InSc$_2$Hf in P4/mmm | MS1 | formation energy: -0.27 eV/atom
LaCu$_4$In in F$\bar{4}$3m | DFT-LDA | formation energy: -0.22 eV/atom
Sb$_2$SSe$_2$ in Pnnm | r2SCAN meta-GGA | formation energy: -0.21 eV/atom
LaAuSn in P6$_3$mc | HSE06 hybrid DFT | formation energy: -0.97 eV/atom
Ag$_2$CdSiSSe$_3$ in Cm | r²SCAN+SOC (remark: doubtful: it includes the strain energy of another functional's geometry) | formation energy: -0.47 eV/atom
Ca2PdPtH8 in C2/m | AM05 | formation energy: -0.39 eV/atom
Cs2NaLuCl6 double perovskite in Fm-3m | N12 | formation energy: -2.07 eV/atom [expt.: formation enthalpy = -2390 kJ/mol, or -2.48 eV/atom (ideal cryolite (elpasolite), cubic, single crystal, 298 K, solution calorimetry with thermochemical cycle)]
ordered Ga$_{0.5}$Al$_{1.5}$NP in P3m1 | vdW-DF-cx (remark: doubtful: it includes the strain energy of another functional's geometry) | formation energy: -0.61 eV/atom
AgCr4NiSe8 in F-43m | OFR2 (remark: doubtful: it includes the strain energy of another functional's geometry) | formation energy: -0.54 eV/atom
K4Rb2Au4BrCl in I-4m2 | r²SCAN+D4 (remark: doubtful: it includes the strain energy of another functional's geometry) | formation energy: -0.87 eV/atom
AlB$_3$Sb$_3$As in Cm | DFT (PBEsol) | formation energy: 0.31 eV/atom
AlBiS$_2$ in C2/c | MACE-MPA-0 (machine-learned potential) | formation energy: -0.76 eV/atom